Task: estimate the vdW-DF3-opt2 result for monoclinic InAl$_3$As$_4$ (Pc) (remark: doubtful: it includes the strain energy of another functional's geometry).
Answer: ΔE vs. Pmm2 order 0.937 meV per atom

Task: estimate the DFT (r2SCAN) result for tetragonal InAl$_4$P$_4$As (I$\bar{4}$) (remark: doubtful).
Answer: electron effective mass 0.33 mₑ

Q: What does r²SCANh give for rhombohedral Ag$_2$HfSO$_6$ (R3)?
A: The computed band-gap energy is 2.02 eV.

Task: estimate the DFT-PBEsol result for In7P4As3 (R3m) (R3m order with 29% unlike pairs).
Answer: volume per atom 26.6 Å^3/atom

Q: What does evGW0@PBEsol give for orthorhombic PF$_3$ (Ama2)?
A: The computed lowest direct bandgap is 10.71 eV.

Q: What does DFT-PBEsol give for rhombohedral Ga$_3$Al$_4$P$_6$As (R3m) ((0001) in-plane biaxial strain of +3.6%, no out-of-plane cell relaxation)?
A: The energy relative to the unstrained structure is 31.61 meV per atom and the average in-plane stress (tensile positive) is 6.378 GPa.

Q: What does HSE06+D3 give for monoclinic As$_2$Se$_3$ (C2/m) (uniaxially strained by +1% along [010])?
A: The computed lowest direct bandgap is 1.097 eV, the energy relative to the unstrained structure is 0.747 meV per atom and the axial stress under uniaxial loading (tensile positive) is 0.966 GPa.
In experiments on unstrained As2Se3 (phase not stated), the smallest direct gap is 2.0 eV (single crystal, 300 K, optical absorption).

Q: What does DFT (r2SCAN) give for cubic CrRh$_3$ (Pm$\bar{3}$m) (parallel spin alignment)?
A: The electronic DOS in a window of about ±0.4 eV centered on the Fermi energy is 1.018 states/eV per atom, the spin polarization P close to the Fermi level is 23.98 % and the maximum atom-resolved spin moment is 2.696 μ_B.

Task: estimate the DFT-PBEsol result for monoclinic La$_3$Al$_{15}$Ti$_5$O$_{37}$ (Cc) (remark: without LO-TO splitting).
Answer: maximum zone-center phonon frequency (no LO-TO splitting) 903 cm⁻¹

Q: What does PBEsol+D3(BJ) give for C2H3P (Cmc21)?
A: The frequency of the lowest Γ-point optical mode (negative values denote imaginary frequencies) is 80.91 cm⁻¹.

Task: estimate the DFT (LDA) result for tetragonal U$_2$PtC$_2$ (I4/mmm).
Answer: electronic DOS in a window of about ±0.2 eV centered on the Fermi energy 1.834 states/eV per atom, spin polarization P close to the Fermi level 59.11 % and maximum atom-resolved spin moment 0.778 μ_B

Q: What does SevenNet-l3i5 (machine-learned potential) give for orthorhombic CdZnSSe (Pmm2)?
A: The heat of formation is -0.69 eV atom⁻¹.

Q: What does DFT-PBEsol give for rhombohedral Sm$_6$TaO$_{12}$ (R$\bar{3}$)?
A: The computed band-gap energy is 0.00 eV.

Q: What does hybrid DFT (HSE06) give for tetragonal Sc$_2$Ir$_3$PdSi$_4$ (P$\bar{4}$m2)?
A: The electronic DOS in a window of about ±0.2 eV centered on the Fermi energy is 0.290 states/eV per atom.

Task: estimate the DFT (r2SCAN) result for cubic PdCu$_4$In (F$\bar{4}$3m).
Answer: heat of formation -0.11 eV atom⁻¹

Q: What does rVV10 give for monoclinic CH$_7$N$_7$O$_4$ (Pc) (+0.75% equibiaxial strain in (001))?
A: The energy relative to the unstrained structure is 0.058 meV per atom and the average in-plane stress (tensile positive) is 0.132 GPa.

Task: estimate the WC result for Ba2Nb5O9 (P4/mmm).
Answer: electronic DOS in a window of about ±0.4 eV centered on the Fermi energy 0.210 states/eV per atom

Task: estimate the DFT-PBEsol result for orthorhombic CaCu$_3$InS$_4$ (Ama2).
Answer: heat of formation -0.71 eV atom⁻¹

Task: estimate the vdW-DF-C09 result for tetragonal Ta$_2$Mn$_3$Al (P4/mmm).
Answer: magnetization M 0.35 Bohr magnetons per atom

Task: estimate the hybrid DFT (HSE06) result for tetragonal Hf$_2$Ni$_2$AlAs (I$\bar{4}$2d) (uniaxially strained by -1% along [001]).
Answer: volume per atom 16.6 Å^3/atom

Task: estimate the DFT-PBEsol result for monoclinic Ag$_2$CuIn$_4$ (C2/m).
Answer: heat of formation -0.03 eV atom⁻¹

Task: estimate the DFT-PBEsol result for tetragonal CrGeAl$_2$ (I4/mmm) (under 15 GPa).
Answer: electronic DOS in a window of about ±0.4 eV centered on the Fermi energy 0.585 states/eV per atom, maximum atom-resolved spin moment 1.579 μ_B, spin-orbit-induced magnetic anisotropy energy (positive for an easy axis) 0.011 meV per atom, K$_u$ 0.141 MJ/m³ and orbital magnetic moment of the most magnetic element -0.017 μ_B

Q: What does PET-MAD-S 1.6+D3(BJ) (machine-learned potential) give for hexagonal KIBr$_2$ (P6$_3$/mmc) (remark: doubtful: it relaxed to a cell whose proportions differ from the given one's by over 8%; without LO-TO splitting)?
A: The maximum zone-center phonon frequency (no LO-TO splitting) is 212 cm⁻¹.

Q: What does DFT (r2SCAN) give for cotunnite-type CaH$_2$?
A: The crystal density is 1.968 g cm⁻³, the ⟨d$_{NN}$⟩ is 2.290 Å, the a is 5.895 Å, the b-axis length is 3.559 Å, the lattice parameter c is 6.772 Å and the smallest separation between any calcium atom and another atom is 2.241 Å.
In the lab, it shows a density of 1.9 g/cm³ (298 K) and a = 5.925, b = 3.581, c = 6.776 Å (diffraction, on the paper's own axes).

Task: estimate the DFT-PBEsol result for trigonal Ti$_3$MoAl$_2$ (P$\bar{3}$m1) (uniaxially strained by +1.5% along [0001]) (remark: doubtful: the average over energy may be far from the value at the Fermi level itself, and can even change the other way).
Answer: electronic DOS in a window of about ±0.2 eV centered on the Fermi energy 0.464 states/eV per atom

Q: What does MACE-MPA-0 (machine-learned potential) give for Cu2HgSiSeTe3 (Cm) (+2% biaxial strain in the (100) plane)?
A: The energy relative to the unstrained structure is 6.109 meV per atom and the average in-plane stress (tensile positive) is 1.721 GPa.

Q: What does MEAM (force field) give for monoclinic CoNi$_5$ (C2/m) ((001) in-plane biaxial strain of +2%, no out-of-plane cell relaxation)?
A: The energy relative to the unstrained structure is 12.02 meV per atom and the average in-plane stress (tensile positive) is 8.271 GPa.

Task: estimate the DFT-PBEsol result for InGa3N3Sb (Cm).
Answer: volume per atom 15.8 Å^3/atom

Q: What does r²SCAN+D3(BJ) give for In3Ga5Se5S3 (P3m1) (+1.5% biaxial strain in the (0001) plane)?
A: The a is 3.847 Å, the lattice parameter c is 32.00 Å, the crystal density is 4.794 g cm⁻³, the ⟨d$_{NN}$⟩ is 2.489 Å, the shortest bond length from In to its first coordination sphere is 2.515 Å and the first-shell In bond distance (max.) is 2.789 Å.

Task: estimate the SevenNet-0 (machine-learned potential) result for monoclinic BaLaFeSbO$_6$ (Cm) (remark: without LO-TO splitting).
Answer: maximum zone-center phonon frequency (no LO-TO splitting) 662 cm⁻¹

Q: What does DFT-PBEsol give for Ca2V2Ni11Pd (I4/mmm)?
A: The volume per atom is 12.4 Å^3/atom.

Task: estimate the vdW-DF3-opt2 result for Ag6ZnGa (P4/mmm).
Answer: volume per atom 16.7 Å^3/atom